Crystal; Space group; lab value; Method; V/N [Å3/atom]
Ba24Sb7(BO3)8F; #8; -; HSEsol; 23.8
Au4PaSb3P8F48; #2; -; HSE06+D3; 16.5
Zr4Te9; #166; -; r²SCAN+rVV10; 31.1
Ag3BiF6; #14; -; r²SCAN+rVV10; 15.3
Co2Pt9; #12; -; DFT-r2SCAN; 14.7
HfTa2O7; #46; -; DFT-r2SCAN; 12.2
SrRhGa4; #51; -; DFT-r2SCAN; 19.4
Sr(NO3)2; #205; volume 13.23 Å³/atom (diffraction); r²SCAN+rVV10; 12.7
SrSiF6; R-3; -; DFT-r2SCAN; 11.6
LiAlO2; C2/c; LiAlO2 (P41212): volume 10.52 Å³/atom (diffraction); DFT-HSE06; 7.8
Cs6Sc8O15; #12; -; r²SCAN+rVV10; 16.6
zinc blende RuC; -; -; r²SCAN+rVV10; 11.6